[r²SCANh] Rb3FeO4 in Fmm2: r2SCANh band gap = 2.00 eV, minimum direct gap minus fundamental gap from r2SCANh = 0.00 eV
[r²SCANh] Rb2NiP2 in Cmcm: r2SCANh band gap = 1.51 eV
[r²SCANh] bismuth chromite (BiCrO3) in R3c: r2SCANh band gap = 3.31 eV [lab value: BiCrO3 (monoclinic distorted perovskite, C2/c): band gap 1.4 eV (powder, soft X-ray emission and absorption)]
[r²SCANh] Cs5Lu3Cr2S10 in R-3m: r2SCANh band gap = 2.36 eV, minimum direct gap minus fundamental gap from r2SCANh = 0.04 eV
[r²SCANh] CsRb2Rh in Fm-3m: r2SCANh band gap = 0.77 eV
[r²SCANh] Na4Fe3SbO8 in P4_32_12: r2SCANh band gap = 1.11 eV
[r²SCANh] vanadium trichloride (VCl3) in P-1: r2SCANh band gap = 2.22 eV, minimum direct gap minus fundamental gap from r2SCANh = 0.00 eV [lab value: VCl3 (R-3): band gap 2.08 eV (film, 1 layer, 4.3 K, scanning tunnelling spectroscopy)]
[r²SCANh] CuFe3O6 in Pc: r2SCANh band gap = 1.55 eV, minimum direct gap minus fundamental gap from r2SCANh = 0.03 eV
[r²SCANh] briartite (Cu2FeGeS4): r2SCANh band gap = 1.65 eV, minimum direct gap minus fundamental gap from r2SCANh = 0.33 eV
[r²SCANh] NiFe5O8 in C2/m: r2SCANh band gap = 0.26 eV, minimum direct gap minus fundamental gap from r2SCANh = 0.10 eV
[r²SCANh] AgMn2FeSe4 in I-42m: r2SCANh band gap = 1.64 eV, minimum direct gap minus fundamental gap from r2SCANh = 0.27 eV
[r²SCANh] K2CrS2 in Ibam: r2SCANh band gap = 1.91 eV, minimum direct gap minus fundamental gap from r2SCANh = 0.00 eV
[r²SCANh] TlCuMnS2 in Cc: r2SCANh band gap = 2.01 eV
[r²SCANh] BaFeO3 in P-3m1: r2SCANh band gap = 1.88 eV, minimum direct gap minus fundamental gap from r2SCANh = 0.06 eV
[r²SCANh] tolbachite (CuCl2) in C2/m: r2SCANh band gap = 2.34 eV, minimum direct gap minus fundamental gap from r2SCANh = 0.04 eV
[r²SCANh] layered Li2MnO3 in C2/m: r2SCANh band gap = 3.86 eV, minimum direct gap minus fundamental gap from r2SCANh = 0.06 eV [lab value: band gap 2.17 eV (powder, diffuse reflectance)]
[r²SCANh] inverse spinel cupric ferrite in Imma: r2SCANh band gap = 1.89 eV, minimum direct gap minus fundamental gap from r2SCANh = 0.01 eV
[r²SCANh] Cs2KMnCl6 in I4/mmm: r2SCANh band gap = 1.31 eV, minimum direct gap minus fundamental gap from r2SCANh = 0.03 eV
[r²SCANh] SrCaFe2O4 in I-42m: r2SCANh band gap = 1.99 eV, minimum direct gap minus fundamental gap from r2SCANh = 0.10 eV
[r²SCANh] Mn2FeTaO6 in P1: r2SCANh band gap = 1.49 eV, minimum direct gap minus fundamental gap from r2SCANh = 0.02 eV
[r²SCANh] CaMn(CO3)2 in R-3: r2SCANh band gap = 5.05 eV, minimum direct gap minus fundamental gap from r2SCANh = 0.02 eV
[r²SCANh] K2Mn2OS2 in I4/mmm: r2SCANh band gap = 2.57 eV, minimum direct gap minus fundamental gap from r2SCANh = 0.76 eV
[r²SCANh] Rb2MnCl5 in P4/mmm: r2SCANh band gap = 1.92 eV, minimum direct gap minus fundamental gap from r2SCANh = 0.03 eV
[r²SCANh] La2NiMnO6 in P21/c: r2SCANh band gap = 2.47 eV, minimum direct gap minus fundamental gap from r2SCANh = 0.59 eV [lab value: band gap 1.4 eV]
[r²SCANh] FeNbCl6 in C2: r2SCANh band gap = 1.36 eV, minimum direct gap minus fundamental gap from r2SCANh = 0.06 eV
[r²SCANh] FePO4 in C2221: r2SCANh band gap = 3.80 eV, minimum direct gap minus fundamental gap from r2SCANh = 0.01 eV
[r²SCANh] CoMnCrO4 in C2/c: r2SCANh band gap = 1.16 eV
[r²SCANh] cubic thallium manganese trichloride: r2SCANh band gap = 4.71 eV, minimum direct gap minus fundamental gap from r2SCANh = 0.16 eV
[r²SCANh] ABW-type CsFeSiO4: r2SCANh band gap = 4.10 eV, minimum direct gap minus fundamental gap from r2SCANh = 0.02 eV
[r²SCANh] MnTiI5 in C2/m: r2SCANh band gap = 1.85 eV, minimum direct gap minus fundamental gap from r2SCANh = 0.00 eV
[r²SCANh] MgCr2O4 in Fd-3m: r2SCANh band gap = 4.18 eV, minimum direct gap minus fundamental gap from r2SCANh = 0.00 eV [lab value: MgCr2O4 (Fd-3m): band gap 2.98 eV (nanostructure)]
[r²SCANh] Li4TiS4 in I-42m: r2SCANh band gap = 3.38 eV